crystal; symmetry; system; experimental value; functional; remark; E_form [eV per atom]
In2Al3P2As3; C2, no. 5; -; -; r2SCAN+SOC; doubtful: it includes the strain energy of another functional's geometry; -0.56
Y2FeCo3; P63/mmc; -; -; SevenNet-l3i5 (machine-learned potential); -; -0.21
Ti6InGaSe; F-43m, no. 216; -; -; WC; doubtful: it includes the strain energy of another functional's geometry; -0.33
ScInTe3; Cmc21, no. 36; -; -; HSE06 hybrid DFT; doubtful: it includes the strain energy of another functional's geometry; -0.94
SrCa2Ir; Cmcm, no. 63; -; -; DFT (PBEsol); -; -0.22
Sc3Ag3Te2Se4; C2/m, no. 12; -; -; r2SCAN meta-GGA; -; -1.16
La3IrO7; Cmcm, no. 63; -; -; r2SCAN meta-GGA; -; -2.86
CaB2C2; I4/mcm, no. 140; -; -; DFT-LDA; doubtful: it includes the strain energy of another functional's geometry; -0.38
NiNb2S4Se2; C2/m, no. 12; ultrathin sheet, 1-layer slab; -; DFT (PBEsol); doubtful: it includes the strain energy of another functional's geometry; -0.84
K2Cd2STe2; C2/m; -; -; DFT (PBEsol); -; -0.77
HfTiRh2Si2; Pmn21, no. 31; -; -; vdW-DF-cx; -; -1.03
HfTi2Fe3Ir2RhGa3; Cm, no. 8; -; -; MACE-MPA-0 (machine-learned potential); -; -0.57
YSc2Sb3; I4/mmm; -; -; r2SCAN+SOC; doubtful: it includes the strain energy of another functional's geometry; -1.21
TiSb; P213; -; TiSb (P63/mmc): formation enthalpy -126.6 kJ/mol (powder, 298 K, high-temperature direct synthesis calorimetry); MS2; doubtful: it includes the strain energy of another functional's geometry; -0.59
Sn2GeCl8; P21/c; -; -; HSE06 hybrid DFT; doubtful: it includes the strain energy of another functional's geometry; -0.87
Bi3Sb3S2Te7; P1, no. 1; -; -; rVV10; -; -0.20
Mg3RuPd2In3; P-62m, no. 189; -; -; DFT (PBEsol); -; -0.35
Ta4Nb3WIr2; Amm2; -; -; DFT (PBEsol); doubtful: it relaxed to a cell whose proportions differ from the given one's by over 8%; -0.28
BaBiSbB2O7; R3, no. 146; -; -; AM05; doubtful: it includes the strain energy of another functional's geometry; -2.03
BaZn2Sb2; P-3m1, no. 164; -; -; DFT (PBEsol); -; -0.48
Zn2SnSiAs4; P1, no. 1; -; -; AM05; doubtful: it includes the strain energy of another functional's geometry; -0.07
YTiCu2Pd4; Pmm2, no. 25; -; -; DFT (PBEsol); -; -0.53
In3Ga5As7Sb; Pm, no. 6; -; -; DFT (PBEsol); -; -0.21
WCrB2; I41md, no. 109; -; -; PET-OMat-S (machine-learned potential); -; -0.42
ScSbSeTe2; C2/m, no. 12; ultrathin sheet, 1-layer slab; -; r2SCAN+D3(BJ)+SOC; doubtful: it includes the strain energy of another functional's geometry; -0.87
alpha-PbO2-type germanium(IV) oxide; Pbcn, no. 60; -; GeO2 (quartz type, P3121): formation enthalpy -131.7 kcal/mol; DFT (PBEsol); -; -1.71
Ti3Mo5; Im-3m, no. 229; -; -; PET-OMAD-S (machine-learned potential); -; -0.09
InGaTe2; P-3m1, no. 164; -; -; DFT-LDA; doubtful: it includes the strain energy of another functional's geometry; -0.25
ThZn4; I4/mmm, no. 139; -; -; HSE06 hybrid DFT; doubtful: it includes the strain energy of another functional's geometry; -0.31
Ni3MoAl2B4; Cm; -; -; SOGGA; -; -0.29
Pb2MgGeSe2S2; C2; -; -; r2SCAN meta-GGA; -; -0.71
Cu6Hf2ZrAs6; P-31m, no. 162; -; -; PET-OMAD-S (machine-learned potential); -; -0.43